Simulation summary

compound; symmetry; system; method; volume [Å³ per atom]; experiment
B1 PbS; -; orthorhombic Pmmn starting cell; DFT (PBEsol); 26; volume = 26.06 Å³/atom (250 K, diffraction)
Ru4IrNi3; Fmm2; -3% biaxial strain in the (010) plane; r2SCAN meta-GGA; 12; -
trigonal Mg3S2Se; P3m1, #156; -; r2SCAN meta-GGA; 24; -
trigonal CsK2ScV2O8; P-3m1, #164; [11-20] axis strained uniaxially by -3%; DFT (PBE); 17; -
orthorhombic CuZn7O8 (copper zinc oxide); Amm2, #38; -; r2SCAN meta-GGA; 12; -
monoclinic W2MoCrN4 (tungsten molybdenum chromium nitride); Cm, #8; (100) biaxial strain, ε = -0.75%; PET-OMat-S (machine-learned potential); 10; -
cubic ZrSe2 (zirconium selenide); Fm-3m, #225; -; DFT-LDA; 22; -
orthorhombic CuAlNBr; I2_12_12_1, #24; (001) biaxial strain, ε = +1.6%; PET-MAD-S 1.6 (machine-learned potential); 17; -
monoclinic YIn2N3 (yttrium indium nitride); C2/c, #15; (001) biaxial strain, ε = -1.5%; DFT (PBEsol); 13; -
monoclinic Ta-W-Mo compound TaW3Mo2; Cm, #8; [010] axis strained uniaxially by -2%; EAM (force field); 16; -
tetragonal Rb3K3Au2O2 (rubidium potassium gold oxide); P-4m2, #115; [110] axis strained uniaxially by +1.2%; SevenNet-l3i5 (machine-learned potential); 33; -
orthorhombic ZrTiO4 (zirconium titanium oxide); Cmmm, #65; -; PET-OMAD-S+D3(BJ) (machine-learned potential); 11; -
InAl6Sb5As2; Imm2; -; PET-MAD-S 1.6 (machine-learned potential); 28; -
MgFeO3; R-3; -2% uniaxial strain along [0001]; PET-OMat-S (machine-learned potential); 10; -
orthorhombic Ti-Mo compound TiMo; Cmmm, #65; -; DFT (PBEsol); 15; -
rhombohedral Sc3InN4 (scandium indium nitride); R-3m, #166; -; PET-OMat-S (machine-learned potential); 12; -
KO3Cl phase II; R3m; -; DFT (PBEsol); 17; KO3Cl (P21/m): volume = 17.05 Å³/atom (diffraction)
tetragonal Zn-In-Al compound ZnInAl; P4mm, #99; -; DFT (PBE); 21; -
Sc2Ag5Al; R-3m; -1% uniaxial strain along [11-20]; MACE-MPA-0 (machine-learned potential); 18; -
alpha-GaF3; -; -; PET-OMat-S (machine-learned potential); 12; volume = 11.77 Å³/atom (293 K, diffraction)
rhombohedral MgCoO2 (magnesium cobalt oxide); R-3m, #166; -; DFT (PBEsol); 9; -
monoclinic Pt3NiGe2Si2; Pm, #6; (001) biaxial strain, ε = -2.4%; DFT (PBE); 15; -
wurtzite GaP; P63mc; -; DFT (PBE); 21; GaP (F-43m): volume = 20.24 Å³/atom (diffraction)
tetragonal CdFe2O4 (cadmium iron oxide); I4_1/amd, #141; -; DFT (PBEsol); 12; -
orthorhombic Si2GeSn; Pmm2, #25; (001) biaxial strain, ε = +1%; DFT-LDA; 24; -
LaIn6; P4/nbm; -; rSCAN; 27; -
tetragonal Mg-Li-Bi compound MgLiBi; P4/nmm, #129; -; PET-OMat-S (machine-learned potential); 23; -
hcp Cd; -; 4 GPa; PET-OMat-S (machine-learned potential); 21; Cd (P63/mmc) at ambient pressure: volume = 21.59 Å³/atom (diffraction)
Ti6AlSiC4; P-6m2; -0.75% biaxial strain in the (0001) plane; DFT (PBEsol); 12; -
orthorhombic Pb3HfNb2O9 (lead hafnium niobium oxide); Cmmm, #65; (001) biaxial strain, ε = +1%; DFT (PBEsol); 14; -
orthorhombic InAl2N3 (indium aluminum nitride); Cmc2_1, #36; -; DFT (PBEsol); 12; -
orthorhombic SnZnHgTe3 (tin zinc mercury telluride); Imm2, #44; -; PET-OMat-S (machine-learned potential); 37; -